{"compound": "CdZn3Se4", "space_group": "Pm", "method": "rSCAN", "remark": "doubtful: it includes the strain energy of another functional's geometry", "heat of formation [eV atom⁻¹]": -0.81}
{"compound": "Hg2O9V2Zn2", "space_group": "No. 165", "method": "PBE+U", "cell volume per atom [Å^3/atom]": 13.5}
{"compound": "zinc-blende GaP", "system": "-3% biaxial strain in the (001) plane, other dimensions held", "method": "PET-OMat-S (machine-learned potential)", "E_strained − E_unstrained [meV/atom]": 21.94, "average of the two in-plane principal stresses (tension taken as positive) [GPa]": -5.991}
{"compound": "Cd5S2SeTe2", "space_group": "No. 160", "system": "-2.25% uniaxial strain along [0001]", "method": "DFT-LDA", "cell volume per atom [Å^3/atom]": 28.0}
{"compound": "Bi2S3", "system": "nanosheet, +1% biaxial strain in its plane", "method": "DFT (PBEsol)", "effective mass of electrons [m₀]": 0.22}
{"compound": "F2Na4Se2Sr", "space_group": "No. 123", "method": "PBE+D3(BJ)", "calculated minimum direct energy gap [eV]": 1.520}
{"compound": "greenockite (CdS)", "system": "-0.8% uniaxial strain along [11-20]", "method": "DFT (PBEsol)", "length of lattice vector a [Å]": 4.133, "unit-cell edge length c [Å]": 6.734, "mass density [g/cm³]": 4.845, "average nearest-neighbor distance [Å]": 2.522, "min. S–1NN distance [Å]": 2.522, "longest S–X distance (X = first-shell neighbor) [Å]": 2.529, "observed": "unstrained CdS (P63mc): a = 4.14 Å; unstrained CdS (wurtzite, P63mc): density = 4.83 g/cm³"}
{"compound": "Hg2Se3TeZn2", "space_group": "No. 6", "method": "r2SCAN meta-GGA", "cell volume per atom [Å^3/atom]": 27.4}
{"compound": "As2F2NbSb", "space_group": "No. 187", "method": "DFT-LDA", "remark": "doubtful: it includes the strain energy of another functional's geometry", "heat of formation [eV atom⁻¹]": -0.88}
{"compound": "As3In4P", "space_group": "No. 215", "system": "+2.4% biaxial strain in the (001) plane", "method": "GFN1-xTB (tight binding)", "cell volume per atom [Å^3/atom]": 28.0}
{"compound": "HfSi7C8", "space_group": "Pm", "method": "r2SCAN meta-GGA", "effective mass of electrons [m₀]": 0.43}
{"compound": "rock-salt BrCs", "space_group": "No. 225", "system": "-4.5% biaxial strain in the (001) plane, other dimensions held", "method": "PBE+D4", "remark": "without LO-TO splitting", "highest optical phonon frequency at Γ [cm-1]": 99, "observed": "unstrained BrCs (Pm-3m): highest zone-centre phonon = 76.39 cm⁻¹ (measured phonon dispersion)"}
{"compound": "ClCs3I3Rb", "space_group": "No. 166", "system": "+2% biaxial strain in the (10-10) plane, other dimensions held", "method": "HSE06@PBE", "calculated electronic band gap [eV]": 4.63}
{"compound": "rock-salt YSb", "space_group": "Fm-3m", "method": "r²SCAN+rVV10", "Voigt-Reuss-Hill Poisson ratio ν_VRH": 0.242, "longitudinal wave speed c_L in a polycrystal [km s⁻¹]": 4.505, "aggregate shear-wave velocity V_S [km s⁻¹]": 2.628, "θ_D from the mean sound velocity [K]": 280.3}
{"compound": "Sn4C3Ge", "space_group": "Amm2", "method": "PET-MAD-S 1.6 (machine-learned potential)", "remark": "without LO-TO splitting", "highest optical phonon frequency at Γ [cm-1]": 574}
{"compound": "La2Lu2O9Y2", "space_group": "No. 156", "method": "r2SCAN meta-GGA", "cell volume per atom [Å^3/atom]": 14.2}
{"compound": "AlB2Ga3N6", "space_group": "No. 38", "system": "at 1 GPa", "method": "vdW-DF-cx", "cell volume per atom [Å^3/atom]": 11.8}
{"compound": "Rb4Si2GeCS2", "space_group": "Cm", "system": "+2.4% uniaxial strain along [100]", "method": "DFT (PBE)", "calculated minimum direct energy gap [eV]": 1.103}
{"compound": "SSeW", "space_group": "No. 164", "method": "rev-vdW-DF2", "cell volume per atom [Å^3/atom]": 19.4}
{"compound": "CaIn2Sn", "space_group": "No. 123", "system": "on the lattice of CaSnPb2", "method": "AM05", "remark": "doubtful", "mean Fermi velocity ⟨v_F⟩ [10⁵ m/s]": 6.949}
{"compound": "Ge2SSe", "space_group": "No. 166", "method": "DFT (PBEsol)", "heat of formation [eV atom⁻¹]": -0.27}
{"compound": "Se", "space_group": "No. 152", "system": "+4.5% biaxial strain in the (0001) plane, other dimensions held", "method": "HSE06@PBE", "calculated minimum direct energy gap [eV]": 1.399, "observed": "unstrained Se (P3221): smallest direct gap = 1.95 eV (at an unstated temperature)"}
{"compound": "spinel CdCr2S4", "space_group": "Fd-3m", "method": "DFT (PBEsol)", "calculated electronic band gap [eV]": 0.36, "observed": "optical gap = 1.6 eV (spinel, 300 K, approximate)"}
{"compound": "Hf2O8SiTi", "space_group": "No. 35", "method": "DFT (PBE)", "cell volume per atom [Å^3/atom]": 11.0}
{"compound": "NO2SrTa", "space_group": "No. 25", "method": "PET-MAD-S 1.6 (machine-learned potential)", "cell volume per atom [Å^3/atom]": 13.2}
{"compound": "O9Pb3Ti2Zr", "space_group": "No. 99", "method": "DFT (PBEsol)", "heat of formation [eV atom⁻¹]": -2.42}
{"compound": "O9Pb3SnTi2", "space_group": "No. 99", "method": "DFT (PBE)", "heat of formation [eV atom⁻¹]": -1.99}
{"compound": "AsFeSb", "space_group": "No. 31", "system": "+0.5% biaxial strain in the (001) plane", "method": "PET-OMAD-S (machine-learned potential)", "lowest Γ-point phonon frequency excluding acoustic modes (imaginary reported as negative) [cm-1]": 92.52}
{"compound": "Hf2S6Ti", "space_group": "No. 12", "system": "+2% biaxial strain in the (001) plane", "method": "r²SCAN+D3(BJ)", "longest Hf–X distance (X = first-shell neighbor) [Å]": 2.564, "(001) out-of-plane strain [%]": -0.895}
{"compound": "GeSi3Ta4", "space_group": "No. 47", "method": "rev-vdW-DF2", "electronic DOS in a window of about ±0.2 eV centered on the Fermi energy [states/eV per atom]": 0.424}
{"compound": "MoFeCuIn", "space_group": "P4mm", "method": "WC", "electronic DOS in a window of about ±0.2 eV centered on the Fermi energy [states/eV per atom]": 0.800, "mean Fermi velocity ⟨v_F⟩ [10⁵ m/s]": 2.946, "spin polarization near E_F [%]": -10.63, "highest spin moment of any atom [μB]": 2.170}
{"compound": "Co9Cu5", "space_group": "No. 156", "method": "PET-OMat-S (machine-learned potential)", "heat of formation [eV atom⁻¹]": 0.08}